First-principles data

## LaOs4Sb12 [Im-3]
rVV10 results
unit-cell edge length a: 9.536 Å
experiment: a = 9.303 Å (X-ray diffraction)

## alpha-WB [I41/amd]
SCAN results
C33: 610 GPa
C44: 221 GPa
C66: 248 GPa